First-principles data

With PBEsol+D3(BJ), we obtain for trigonal tellurium (P3_121) a lowest ω_opt(Γ) (< 0 if imaginary) of 83.22 cm^-1. With PBEsol, we obtain for Cd5ZnP2BiAs (Amm2) (+3% biaxial strain in the (001) plane) a first-shell Cd bond distance (max.) of 2.798 angstrom and a strain perpendicular to the (001) plane of -1.296 %. Calculations on GeSi3 (Cmcm) (+4.5% uniaxial strain along [001], other dimensions held) with GFN1-xTB (tight binding) yield an E_strained − E_unstrained of 18.40 meV/atom and a σ (uniaxial, tension positive) of 5.428 GPa. Calculations on D023 zirconium trialuminide (I4/mmm) with r²SCAN yield a N(E) within ~0.2 eV of EF of 0.253 states/eV per atom and a melting temperature Tm of 1941 K. When ZrAl3 (I4/mmm) is measured, the melting point is 1853 K. Calculations on AgIn (P4/mmm) (started as P4/mmm) with optB88-vdW yield a N(E) within ~0.2 eV of EF of 0.352 states/eV per atom and a mean magnitude of the group velocity on the Fermi surface of 12.71 10⁵ m/s. Calculations on V2ScN2Cl (P-6m2) with optB88-vdW yield a N(E) within ~0.2 eV of EF of 0.752 states/eV per atom. With PBE, we obtain for Fe7Ni (P4/mmm) (+4.5% shear strain between [110] and [001]) a N(E) within ~0.2 eV of EF of 1.056 states/eV per atom, a near-EF spin polarization of -19.00 %, a highest spin magnetic moment among all atomic sites of 2.681 Bohr magnetons, an E_strained − E_unstrained of 5.928 meV/atom and a τ_shear of 3.857 GPa. With PET-OMat-S (machine-learned potential), we obtain for Li2PdO2 (lithium palladium oxide) (Immm) (+3% biaxial strain in the (100) plane) a lowest ω_opt(Γ) (< 0 if imaginary) of 215.2 cm^-1.